First-principles data

r2SCAN run on YPt2Si2 in I4/mmm, No. 139 finished: calculated band gap = 0.00 eV [measured: YPt2Si2 (P4/nmm): band gap = 0 eV (a metal, no gap)]
HSE06 run on NaAgHgCl4 in Imma, No. 74 finished: calculated band gap = 2.24 eV
HSE06 run on Rb4RhSbCl12 in P4/mmm, No. 123 finished: calculated band gap = 1.18 eV
r2SCAN run on TbPdGa2 in Cmcm, No. 63 (remark: 4f levels left out) finished: calculated band gap = 0.00 eV
HSE06 run on PtO2N2 in R-3m, No. 166 finished: calculated band gap = 3.35 eV
HSE06 run on Tl3PmAc2Se6 in C2/m, No. 12 (remark: 4f levels left out) finished: calculated band gap = 2.15 eV
HSE06 run on SrAg2PbF8 in Pmmm, No. 47 finished: calculated band gap = 1.03 eV
r2SCAN run on MgHf4InC2 in P-6m2, No. 187 finished: calculated band gap = 0.00 eV
HSE06 run on C6H10O5 in P2_1, No. 4 finished: calculated band gap = 6.42 eV
GW (G0W0@r2SCAN) run on YScO2(O2) in Cm finished: calculated band gap = 6.19 eV
HSE06 run on HfCoNiGa in F-43m finished: calculated band gap = 0.00 eV
HSE06 run on C12H16N6O2 in C2/c, No. 15 finished: calculated band gap = 3.92 eV